Zr4C3N (Pm-3m) by r2SCAN -> V/N 13 Å^3/atom
hexagonal TiCoGe (#189) by MACE-MPA-0 (machine-learned potential) -> V/N 14 Å^3/atom
trigonal ordered ZnSe0.5S0.5 (#156) by r2SCAN -> V/N 21 Å^3/atom
coloradoite (HgTe) by RPBE -> V/N 38 Å^3/atom; vs measured: volume = 33.85 Å³/atom (diffraction)
In2AlSb3 (Pm) by r2SCAN -> V/N 33 Å^3/atom
trigonal CdZn2Te3 (#156) by SevenNet-0 (machine-learned potential) -> V/N 32 Å^3/atom
NiWO4 (P2/c) by PET-OMat-S (machine-learned potential) -> V/N 11 Å^3/atom; vs measured: volume = 10.65 Å³/atom (diffraction)
fcc Ag by SCAN -> V/N 17 Å^3/atom; vs measured: volume = 16.87 Å³/atom (diffraction)
monoclinic Sc2AlBP4 (#8) by PBEsol -> V/N 19 Å^3/atom
Si2GeN4 (P21/m) by PET-OMAD-S (machine-learned potential) -> V/N 11 Å^3/atom
rhombohedral Na2BiSbO6 (#146) by PBE -> V/N 14 Å^3/atom
monoclinic Bi2Te3 (#12) by PBE+D3(BJ) -> V/N 34 Å^3/atom; vs measured: Bi2Te3 (R-3m): volume = 33.95 Å³/atom (diffraction)
tetragonal ordered CdSe0.5S0.5 (#115) by PBEsol -> V/N 27 Å^3/atom
monoclinic Fe3Ni2 (#12) by PBEsol -> V/N 11 Å^3/atom
YAlScGaN4 (Cm) by PBEsol -> V/N 11 Å^3/atom
tetragonal BaCdSbF (#129) by PBE -> V/N 27 Å^3/atom; vs measured: volume = 25.53 Å³/atom (200 K, diffraction)
trigonal ordered InSe0.5S0.5 (#156) by LDA -> V/N 26 Å^3/atom
FeCo2Si6 (P-3m1) by PBEsol -> V/N 13 Å^3/atom
SnGeSi (P3m1) by r2SCAN -> V/N 26 Å^3/atom
trigonal InAlAsSb (#156) by PBEsol -> V/N 29 Å^3/atom
tetragonal Y2PCl3 (#123) by PBEsol -> V/N 26 Å^3/atom
monoclinic Ta3AlSi2C5 (#8) by RPBE -> V/N 11 Å^3/atom
Ga2AlInO6 (R3) by SevenNet-l3i5 (machine-learned potential) -> V/N 10 Å^3/atom
orthorhombic BaCuO2 (#63) by MACE-MPA-0 (machine-learned potential) -> V/N 17 Å^3/atom